Sc₂PBr (P4/mmm, No. 123), at a pressure of 4 GPa by GGA-PBE → mean atomic volume 18.1 Å³/atom
ScInN2 (Fd-3m) by GGA-PBEsol → ρ 6.575 g/cc, average nearest-neighbour interatomic distance 2.261 Å, length of lattice vector a 9.121 Å
Mn₃CdTe₄ (P-3m1, No. 164) by r2SCAN meta-GGA → largest atomic spin magnetic moment 4.221 μ_B
Cu₃CdO₄ (Pm, No. 6) by GGA-PBE → mean atomic volume 12.5 Å³/atom
Zn₄RbAs₃ (P4/mmm, No. 123), [110] axis strained uniaxially by +1.6% by rev-vdW-DF2 → E_strained − E_unstrained 0.638 meV atom⁻¹, uniaxial stress σ (positive in tension) 0.595 GPa
Sn3SiGe4 (R3), +2% biaxial strain in the (0001) plane, other dimensions held by GGA-PBEsol → electronic density of states near the Fermi level (within about 0.2 eV) 0.354 states/eV per atom, E_strained − E_unstrained 4.447 meV atom⁻¹, half-trace of the in-plane stress tensor (compression negative) 1.328 GPa
cubic caesium lead chloride by CHGNet 0.3.0 (machine-learned potential) (remark: without LO-TO splitting) → ω_max(Γ) 85 1/cm
H₂CdGeO₄ (Pm, No. 6) by PBE+D3(BJ) → m_h* (harmonic average over directions) 1.498 m_e
PtNi (Pm-3m, No. 221) by MACE-MPA-0 (machine-learned potential) → E − E(P2) 50.99 meV atom⁻¹
FeCu (P-6m2, No. 187), biaxial ε_∥ = -1%, (10-10) plane by r2SCAN meta-GGA → electronic density of states near the Fermi level (within about 0.2 eV) 0.560 states/eV per atom, mean carrier speed at the Fermi energy 4.620 10⁵ m/s, spin polarization near the Fermi level -49.36 %, largest atomic spin magnetic moment 2.827 μ_B, E_strained − E_unstrained 2.169 meV atom⁻¹, half-trace of the in-plane stress tensor (compression negative) -2.700 GPa; vs lab value: unstrained Fe0.5Cu0.5 (alloy, Fm-3m): ordered moment = 2.35 μB (for Fe, low-temperature saturation magnetization)
BiSbCl₆, 2D sheet by PBE+D3(BJ) → formation energy -0.97 eV atom⁻¹
hcp elemental lithium by r2SCAN meta-GGA (remark: doubtful) → mean carrier speed at the Fermi energy 8.702 10⁵ m/s
TaLi₂SbO₆ (R-3, No. 148) by GGA-PBE → m_h* (harmonic average over directions) 2.211 m_e
NbW3S8 (P-6m2), -1.2% biaxial strain in the (0001) plane by PBE+D3(BJ) → E_strained − E_unstrained 4.862 meV atom⁻¹, half-trace of the in-plane stress tensor (compression negative) -3.587 GPa
ZrO2 (Pca21) by DFT-LDA → lowest Γ-point phonon frequency excluding acoustic modes (imaginary reported as negative) 129.3 1/cm, average high-frequency dielectric constant 5.511, long-wavelength refractive index n_∞ averaged over polarisation directions 2.348; vs lab value: ZrO2 (phase not stated): electronic permittivity = 4.8 (refractive index squared), refractive index = 2.13
Ag (Fm-3m) by DFT-LDA → bulk modulus 135 GPa; vs lab value: bulk modulus = 103 GPa (isotropic)